r2SCAN meta-GGA gives monoclinic Hf2Se3 [P2_1/m, monoclinic] a volume per atom of 23 Å³/atom. r2SCAN meta-GGA gives orthorhombic NbTi5Zn6(001) surface [Immm, orthorhombic] (17.8 Å thick layer) a total magnetic moment per atom of 0.3 μB/atom. DFT (PBEsol) gives orthorhombic As2La3P(010) surface [Immm, orthorhombic] (12.1 Å thick layer) an E_surf of 0.7 J/m². WC gives trigonal Cd2MgSe2Te(11-20) surface [P3m1, trigonal] (4.4 Å thick layer) a CBM depth below vacuum of 3.3 eV. DFT (PBEsol) gives Pb substituting for Mn in MnCo2Al [Fm-3m] (25% Pb) a D(E) averaged from about 0.4 eV below to about 0.4 eV above E_F of 0.625 states/eV per atom, a DOS spin polarization near E_F of 55.19 %, a net μ_spin per cell of 13.04 Bohr magnetons and a maximum local spin moment of 2.680 Bohr magnetons. r2SCAN+D3(BJ) predicts that a sheet of HfVS2Se2 [Cm] (2 layers) has a D(E) averaged from about 0.2 eV below to about 0.2 eV above E_F of 0.262 states/eV per atom, a DOS spin polarization near E_F of 66.30 % and a maximum local spin moment of 1.350 Bohr magnetons. HSE06+D3 predicts that a freestanding sheet of trigonal HfSe6Sn2 [P-31m, trigonal] (3 monolayers) (remark: doubtful: two programs disagree under rev-vdW-DF2) has a cleavage energy E_cl of 0.2 J/m². HSE06 hybrid DFT gives monoclinic ordered RbInSe0.5S1.5 [Pm, monoclinic] a calculated density of 4.562 g/cm^3, an average nearest-neighbor distance of 2.831 Å, a lattice constant a of 6.874 Å, a lattice parameter b of 3.972 Å, a lattice parameter c of 8.011 Å and a cell angle beta (conventional cell) of 106.7 degrees. mBEEF gives the (11-20) surface of CsRbCd2P2 [P-3m1] (11.0 Å film) a calculated electronic band gap of 1.2 eV. DFT (PBEsol) predicts that rhombohedral LaS2Y(11-20) surface [R-3m, rhombohedral] (5.9 Å thick layer) has an E_surf of 1.1 J/m². AM05 gives orthorhombic CrF8Mn2Sr(100) surface [Cmmm, orthorhombic] (3.5 Å thick layer) (remark: not the ground state) a work function φ of 4.0 eV. SevenNet-l3i5 (machine-learned potential) gives the (11-20) surface of Ru3Pt2Ni [P3m1] (5.4 Å film) an E_surf of 2.1 J/m². DFT (PBEsol) gives a neutral Cd-on-Zn antisite in MgCd2ZnO4 [P2/m] (32-atom cell, from the pure elements) an energy of formation of 0.8 eV. PBEsol+U gives monoclinic CaO8Sr2V2 [Cm, monoclinic] a calculated electronic band gap of 3.9 eV. DFT (PBEsol) predicts that orthorhombic thallium(III) fluoride [Pnma, orthorhombic] has a volume per atom of 13 Å³/atom. Experimentally, TlF3 (Pnma) has a volume of 12.40 Å³/atom (diffraction). r2SCAN+rVV10 gives Be at the Ni position (Be_{Ni}) in beta1-trinickel silicide (substituted fraction x = 1/24) a D(E) averaged from about 0.4 eV below to about 0.4 eV above E_F of 0.444 states/eV per atom. r2SCAN meta-GGA gives a neutral S-on-Ru antisite in RuCu3S4 [I-42m] (32-atom cell, from the pure elements) an energy of formation of 2.4 eV. WC predicts that the (100) surface of In4GaAs5 [I-4] (14.2 Å film) has a CBM depth below vacuum of 3.7 eV. r2SCAN+SOC gives trigonal Ga2LaSi2(10-11) surface [P-3m1, trigonal] (13.0 Å thick layer) a work function φ of 3.7 eV. SCAN+rVV10 gives rhombohedral La3NZn [R-3c, rhombohedral] (remark: doubtful: it includes the strain energy of another functional's geometry) a ΔE_f of -0.8 eV per atom. DFT (PBEsol) gives Sr at the La position (Sr_{La}) (next to 3 As and 3 Se) in rhombohedral As4La8PSe3 [R-3m, rhombohedral] (substituted fraction x = 1/16) a D(E) averaged from about 0.4 eV below to about 0.4 eV above E_F of 0.321 states/eV per atom. r2SCAN meta-GGA predicts that F at the O position (F_{O}) (site 2 of 8) in monoclinic ordered Hf0.75Zr0.25O2 [Pm, monoclinic] (substituted fraction x = 1/16) has a calculated width of the largest electronic gap close to E_F of 3.649 eV and a calculated energy of the lowest unoccupied state relative to the highest occupied state of 0.000 eV. r2SCAN meta-GGA predicts that RuCo5Ni [R3m] has a total magnetic moment per atom of 1.5 μB/atom. DFT (PBEsol) predicts that Cs at the Ba position (Cs_{Ba}) in orthorhombic BaCu3O4 [Cmmm, orthorhombic] (substituted fraction x = 1/4) (remark: doubtful: the moment doesn't fit the electron count, so bands are partly filled on this k-mesh) has a D(E) averaged from about 0.4 eV below to about 0.4 eV above E_F of 0.338 states/eV per atom, a DOS spin polarization near E_F of 8.09 %, a net μ_spin per cell of 1.731 Bohr magnetons and a maximum local spin moment of 0.220 Bohr magnetons.